DFT results

* MnRh3Ga2 (P-3m1, trigonal): DFT-r2SCAN cell volume per atom 13.6 Å³/atom
* RbAuO2 (Cmcm, orthorhombic): DFT-r2SCAN cell volume per atom 21.6 Å³/atom; vs experimental value: volume 20.89 Å³/atom (diffraction)
* LiBaZr2F11 (I4/m, tetragonal): DFT-r2SCAN cell volume per atom 12.6 Å³/atom; vs experimental value: volume 12.59 Å³/atom (293 K, diffraction)
* Cd4BeS5 (I-4, tetragonal): DFT-r2SCAN cell volume per atom 22.6 Å³/atom
* ZnWN2 (P63/mmc): DFT-r2SCAN cell volume per atom 9.8 Å³/atom
* zirconium germanate (I4_1/amd, tetragonal): DFT-r2SCAN cell volume per atom 11.8 Å³/atom; vs experimental value: ZrGeO4 (I41/a): volume 10.41 Å³/atom (diffraction)
* low-temperature argyrodite Li6AsS5I: DFT-r2SCAN cell volume per atom 20.6 Å³/atom
* ilmenite sodium antimonate: DFT-r2SCAN cell volume per atom 13.0 Å³/atom; vs experimental value: volume 12.92 Å³/atom (diffraction)
* Nd3CoGaSe7 (P6_3, hexagonal): DFT-r2SCAN cell volume per atom 24.9 Å³/atom
* Sm3(BO3)S3 (P-1, triclinic): DFT-r2SCAN cell volume per atom 17.4 Å³/atom
* Na3UF8 (I4/mmm, tetragonal): r2SCAN+U cell volume per atom 13.1 Å³/atom
* ThOs4As12 (Im-3, cubic): DFT-r2SCAN cell volume per atom 18.4 Å³/atom
* Ni2V2O7 (P21/c): r2SCAN+U cell volume per atom 11.4 Å³/atom; vs experimental value: volume 11.33 Å³/atom (diffraction)
* ScCrTeO6 (P-31c, trigonal): r2SCAN+U cell volume per atom 11.2 Å³/atom
* ZnGaAsS (R3m, rhombohedral): DFT-r2SCAN cell volume per atom 21.3 Å³/atom
* Ba7Nb(BO3)6 (R-3, rhombohedral): DFT-r2SCAN cell volume per atom 14.9 Å³/atom
* ABBF (R3, rhombohedral): r2SCAN+rVV10 cell volume per atom 8.2 Å³/atom
* double perovskite Nd2MgIrO6: DFT-r2SCAN cell volume per atom 12.1 Å³/atom
* Sc5Cl8 (C2/m): r2SCAN+rVV10 cell volume per atom 23.4 Å³/atom
* BaSrAs6 (Cm): r2SCAN+rVV10 cell volume per atom 26.3 Å³/atom
* Cs3In2Cl9 (R-3c, rhombohedral): r2SCAN+rVV10 cell volume per atom 29.6 Å³/atom; vs experimental value: volume 30.47 Å³/atom (diffraction)
* K2MnV2O7 (P-421m): r2SCAN+U cell volume per atom 17.1 Å³/atom
* molybdenum pentoxide (Pmmn, orthorhombic): r2SCAN+U+rVV10 cell volume per atom 13.6 Å³/atom
* CuZr2S4 (Fd-3m, cubic): DFT-r2SCAN cell volume per atom 20.1 Å³/atom